Simulation summary

With PET-MAD-S 1.6 (machine-learned potential), we obtain for In3AlP2Sb2 (Amm2) a θD^el of 249.6 K.

With PW91, we obtain for FeCo3 (P4/mmm) a magnetic moment of 1.9 Bohr magnetons per atom.

Calculations on VNbO4 (Pmma) (+3% uniaxial deformation along [010]) with hybrid DFT (HSE06) yield a max. atomic spin moment ms of 1.159 μB.

With MACE-MPA-0 (machine-learned potential), we obtain for MgHgZn2O4 (Cm) a bulk modulus of 98 GPa.

Calculations on AuMnC2O6 (R-3) with DFT (LDA) yield a unit-cell parameter a of 4.743 Å, a lattice parameter c of 15.72 Å, a density of 6.051 g/cc, a mean nearest-neighbor separation of 1.469 Å, a minimum first-shell coordination distance d_min of O of 1.289 Å and a longest O bond length in the first coordination shell of 1.289 Å.

Calculations on HfO2 (hafnium(IV) oxide) (C2/m) with HSE06@PBE yield a calculated E_gap of 6.8 eV. Experiment gives HfO2 (amorphous) a band gap of 5.7 eV (electron energy loss spectroscopy).

Calculations on Pt2Al3 (P-3m1) with DFT-PBE yield a V/N of 16 Å³/atom.

Calculations on NiFe2 (Fm-3m) with DFT-PBE yield a magnetic moment of 2.2 Bohr magnetons per atom.

With DFT (r2SCAN), we obtain for 2H-SiC (P63mc) (started as wurtzite) (remark: doubtful: it includes the strain energy of another functional's geometry) a relative energy vs. the P3m1 polymorph of 3.72 meV atom⁻¹.

With DFT-PBE, we obtain for Mn (elemental manganese) (Im-3m) (remark: not the ground state) a V/N of 11 Å³/atom. In experiments on Mn (I-43m), the volume is 12.21 Å³/atom (298 K, diffraction).

Calculations on ZrHfO4 (P4/mmm) with DFT (LDA) (remark: doubtful) yield a mh* (harmonic average over directions) of 0.701 m_e.

With LAK, we obtain for CsCl-type NdCd (-1% equibiaxial strain in (110)) a magnetic moment of 2.0 Bohr magnetons per atom.

Calculations on MnAs2O6 (P-31m) with r2SCAN+rVV10 yield a max. atomic spin moment ms of 4.584 μB.

Calculations on NaBiRu2O6 (P4mm) with MACE-MPA-0 (machine-learned potential) (remark: without LO-TO splitting) yield a highest Γ-point phonon frequency of 692 1/cm.

Calculations on CsCl-type MgAu (under 15 GPa) with DFT-PBEsol yield a unit-cell parameter a of 3.128 Å, a density of 12.00 g/cc, a mean nearest-neighbor separation of 2.709 Å, a minimum first-shell coordination distance d_min of Au of 2.709 Å, a longest Au bond length in the first coordination shell of 2.709 Å and a relative volume variation of -11.35 %. Experimentally, MgAu (CsCl type, Pm-3m) at ambient pressure has a = 3.26 Å.

Calculations on Si5C3 (Pm) (under 12 GPa) with DFT-PBEsol yield a V/N of 11 Å³/atom.

With DFT (r2SCAN), we obtain for tetragonal ZrOS (P4/nmm) an electron band mass of 0.43 m_e.

Calculations on NbAsP (Cm) with PET-MAD-S 1.6 (machine-learned potential) yield a V/N of 17 Å³/atom.

Calculations on α-trisilicon tetranitride with MACE-MPA-0 (machine-learned potential) yield a V/N of 11 Å³/atom. When it is measured, the volume is 10.49 Å³/atom (diffraction).

With optB86b-vdW, we obtain for SnSi5 (Imm2) (under 1 GPa) a V/N of 22 Å³/atom.

Calculations on AgLiTa2O6 (Cmmm) (at 6 GPa) with GW (G₀W₀@PBE) yield a calculated E_gap of 2.8 eV.

Calculations on Nb2O5 (Cmmm) with HSE06@PBE yield a calculated E_gap of 3.4 eV. When Nb2O5 (phase not stated) is measured, the band gap is 3.4 eV (n-type).

With DFT-PBEsol, we obtain for Sr2ZrRuO6 (P4/mmm) (-1% uniaxial strain along [001]) a mean strain normal to the load axis of 0.242 %.

Calculations on Ga3Pb (Pm-3m) with PET-OMat-S (machine-learned potential) yield a V/N of 23 Å³/atom.